Simulation summary

[r2SCAN] brannerite-type zinc metavanadate [C2/m, No. 12]: bulk modulus = 60 GPa [experimental value: bulk modulus 129 GPa (monoclinic ambient phase, 300 K, high-pressure synchrotron powder XRD)]
[Meep, on PBEsol] Mo2SiAs [P-6m2, No. 187], gap: HSE06: mask's difference in best focus between two pitches = 5.1 nm, contrast of the mask's dense lines = 95.8 %
[r2SCAN] Zr3ScCN3 [Pm-3m, No. 221]: magnetic moment = 0.00 μB/atom
[r2SCAN] (1 1 6)-oriented PtPd2Ta surface [I4/mmm, No. 139]: work function = 4.54 eV
[r²SCAN, of the electrons alone, at long wavelengths] TaInBa2S6 [P2_1/c, No. 14]: birefringence = 0.046, refractive index = 2.976
[r2SCAN] (1 1 0)-oriented CuScSi2As4 surface [I-4, No. 82]: ionization potential = 5.48 eV
[r2SCAN] ZnSb2O4 [P42/mbc]: calculated Kane energy of the transition across the least direct gap = 0.07 eV
[r2SCAN] Cr7KO12 [R-3, No. 148]: density = 5.06 g/cm³, energy above competing phases = 183 meV/atom, cohesive energy = 5.15 eV/atom, states at Fermi level = 0.25 per eV per atom
[r2SCAN] Al2Mg15N2 [P3m1, No. 156]: volume = 19.7 Å³/atom
[r2SCAN] BeZnTe2 [R3m, No. 160]: density = 5.34 g/cm³, energy above competing phases = 29 meV/atom, cohesive energy = 2.94 eV/atom
[r2SCAN] Cr3Mg10S13 [R3, No. 146]: largest atomic moment = 3.51 μB, magnetisation = 0.00 T, lead of parallel spins over the best other order = -14 meV per magnetic atom
[r²SCAN+U] manganese aluminate [P4_122, No. 91]: free path beyond which half of the heat is carried at 300 K by the Boltzmann equation in r2SCAN+U = 178.6 nm, share of the heat-carrying phonons' scattering that is by four-phonon collisions at 300 K by the Boltzmann equation in r2SCAN+U = 2.5 %
[PBEsol] Zr2Sc3N5 [C2/m, No. 12]: resistivity at 300 K = 11.2 μΩ cm
[r²SCAN+rVV10] ZnCdHg2Te4 [I-42m, No. 121]: bulk modulus = 45 GPa
[r2SCAN] (01-12)-oriented ScAuS2 surface [R-3m, No. 166]: ionization potential = 5.95 eV
[r2SCAN] NiZn2Mg6O9 [P-3m1, No. 164]: density = 4.72 g/cm³, energy above competing phases = 34 meV/atom, cohesive energy = 4.86 eV/atom